Calculated properties

compound  space group  system  theory  remark  result  measured
Pd4Ge4SeS3  P1  -  HSE06  -  calculated band gap 0.32 eV  -
Sr<sub>4</sub>Mg<sub>3</sub>Ag(1 1 0) surface  P4/mmm, No. 123  5.7 Å film  LDA  doubtful  N(E) within ~0.2 eV of E<sub>F</sub> 0.760 states/eV per atom  -
CoIn2  I4/mcm  -  MACE-MPA-0 (machine-learned potential)  -  average volume per atom 18.9 Å³/atom  CoIn2 (Fddd): volume 18.46 Å³/atom (diffraction)
post-perovskite MgGeO3  Cmcm  -  r2SCAN  -  enthalpy of formation -2.26 eV/atom  MgGeO3 (phase not stated): formation enthalpy -1208.3 kJ/mol (298 K)
Mg<sub>6</sub>LaSc  P4/mmm, No. 123  Nb replacing Sc (Nb<sub>Sc</sub>), 1 in 4  PBEsol  -  energy of substitution 1.83 eV  -
Li<sub>4</sub>Ba<sub>2</sub>SrCaP<sub>4</sub>  C2/m, No. 12  -  PBEsol  -  Debye temperature (elastic) 363.7 K; directionally averaged hole effective mass (harmonic mean) 0.222 m0; maximum phonon frequency at Γ (simulation cell) 425.7 cm-1  -
KCaClBr<sub>2</sub>  Cmcm, No. 63  -  r2SCAN  -  average volume per atom 30.7 Å³/atom  -
Ti<sub>2</sub>NbSn  Ama2, No. 40  -  PBEsol  -  lowest zone-center optical phonon frequency (negative if imaginary) 85.73 cm-1  -
CaPdBi  Pnma, No. 62  -  PBEsol  -  average volume per atom 23.5 Å³/atom  -
BaSn<sub>5</sub>Te<sub>6</sub>  C2/m, No. 12  -  sX-LDA  -  calculated band gap 0.67 eV  -
tetragonal Cu2CeSi2  I4/mmm, no. 139  (100) surface plane, 4.0 Å film  r2SCAN+D3(BJ)+SOC  -  work function Φ 3.82 eV  -
SrPd<sub>2</sub>GaSi  P4/nmm, No. 129  -  MS0  -  N(E) within ~0.4 eV of E<sub>F</sub> 0.527 states/eV per atom  -
CaRhSb<sub>2</sub>  R3m, No. 160  Bi replacing Sb (Bi<sub>Sb</sub>) (site 2 of 2), 1 in 16  BEEF-vdW  doubtful: it includes the strain energy of another functional's geometry  energy of substitution 0.40 eV  -
TiSi<sub>3</sub>C<sub>4</sub>  P3m1, No. 156  P replacing C (P<sub>C</sub>) (site 4 of 8), 12.5% P  WC  doubtful  net magnetic moment of the simulation cell (spin only) 0.222 μB; highest spin moment of any atom 0.066 μB  -
SrIrNiSb2  P4/nmm  (100) surface, 11.4 Å film  HISS  -  work function Φ 4.15 eV  -
Ba<sub>2</sub>RaAl<sub>3</sub>Si<sub>3</sub>H<sub>3</sub>  R3, No. 146  -  PBEsol  -  calculated band gap 0.66 eV  -